Computed values

| Compound | Symmetry | System | lab value | Method | Remark | Result |
|---|---|---|---|---|---|---|
| In5GaSe5S | P3m1, trigonal | - | - | PBEsol+D3 | - | volume 26.6 Å³ per atom |
| W2Mo2S7Se | P3m1 | -1% biaxial strain in the (0001) plane | - | GFN1-xTB (tight binding) | doubtful | mean electron effective mass 1.28 electron masses |
| hcp Mg | P63/mmc | - | Debye temperature 330 K (average value) | DFT-PBE | - | elastic Debye temperature 379.9 K |
| fluorite hafnium(IV) oxide | - | - | HfO2 (phase not stated): electronic permittivity 4 (from refractive index squared), refractive index 1.95 (infrared) | DFT-PBE | - | lowest optical phonon at the zone centre (negative if imaginary) 217.0 cm⁻¹; mean electronic relative permittivity 5.158; long-wavelength refractive index (mean over directions) 2.271; birefringence (extraordinary less ordinary index) 0.000 |
| lithium indium disulfide | P3m1, trigonal | - | LiInS2 (orthorhombic wurtzite-type (beta-NaFeO2 type), Pna21): band gap 3.72 eV (single crystal, 80 K, optical absorption edge) | GW (G0W0@PBE) | - | computed smallest direct gap 1.950 eV |
| CrPbO4 | Cmmm, orthorhombic | +1% biaxial strain in the (001) plane | - | DFT (LDA) | - | net magnetic moment 0.32 μB per atom |
| GaAl2N3 | Pm, monoclinic | +1% uniaxial strain along [010] | GaAl2N3 (alloy, P63mc): band gap 4.87 eV (film, optical transmittance and reflectance) | GLLB-SC | - | computed band gap 4.75 eV |
| ordered Pt5Ga0.5Al0.5P | Pmmm, orthorhombic | -1.5% uniaxial strain along [100] | - | DFT-PBEsol | - | density of states within about 0.4 eV of the Fermi level 0.209 states/eV per atom; energy relative to the unstrained cell 1.663 meV/atom; uniaxial stress, positive in tension -2.347 GPa |
| InPbSe2 | P4/mmm | - | - | DFT-PBEsol | - | density 7.497 g/cm³; mean distance to the nearest neighbour 2.982 Å; lattice constant a 4.217 Å; lattice constant c 5.978 Å; mean distance from the Se site to its 6 nearest neighbours 2.984 Å |
| Ir2CoAl3 | C2/m | - | - | SevenNet-0 (machine-learned potential) | - | volume 13.1 Å³ per atom |
| SrScGaO4 | I4mm, tetragonal | - | - | DFT-PBE | - | mean electron effective mass 1.08 electron masses |
| Ba2TiTaO6 | P4/mmm, tetragonal | +1% biaxial strain in the (001) plane | - | MACE-MPA-0 (machine-learned potential) | - | volume 14.0 Å³ per atom |